r2SCAN+U run on CaCuO₂ (Cmcm) finished: magnetic moment per atom = 0.00 μB per atom
r2SCAN+U run on LiCo₂P₃O₁₀ (P2₁/m) finished: magnetic moment per atom = 0.00 μB per atom
r2SCAN meta-GGA run on CaLa₂Zn₂ (Cmcm) finished: magnetic moment per atom = 0.00 μB per atom
r2SCAN+U run on Pb2FeO5 (Cmcm) finished: magnetic moment per atom = 0.00 μB per atom
r2SCAN meta-GGA run on Y₂Cr₂Ge₂C (C2/m) finished: magnetic moment per atom = 0.00 μB per atom
r2SCAN meta-GGA run on Ti₆ZnGa₂ (C2/m) finished: magnetic moment per atom = 0.00 μB per atom
r2SCAN meta-GGA run on V₂MnCo₉ (P4/mmm) finished: magnetic moment per atom = 1.11 μB per atom
r2SCAN meta-GGA run on SrCuSi₄O₁₀ (P4/ncc) finished: magnetic moment per atom = 0.06 μB per atom
r2SCAN+U run on BaLa₃Ni₂O₈ (Amm2) finished: magnetic moment per atom = 0.21 μB per atom
r2SCAN meta-GGA run on CaNiNb2N4 (Cmcm) finished: magnetic moment per atom = 0.01 μB per atom
r2SCAN meta-GGA run on GdWN₃ (P2₁/m) finished: magnetic moment per atom = 0.00 μB per atom
r2SCAN meta-GGA run on LaMnSi₂ (P2₁/m) finished: magnetic moment per atom = 0.00 μB per atom; vs experiment: LaMnSi2 (Cmcm): net moment 0.45 μB/atom (extrapolated to infinite field, at 4.2 K, by magnetic measurements, on a polycrystal)